Fe2CoGe (P4/mmm) (+1% biaxial strain in the (100) plane, other dimensions held) was studied in optB88-vdW, where its net magnetic moment equals 1.32 μB per atom. When unstrained Fe2CoGe (F-43m) is measured, the saturation moment per atom is 1.35 μB (polycrystal, 5 K, SQUID magnetometry at 5 T).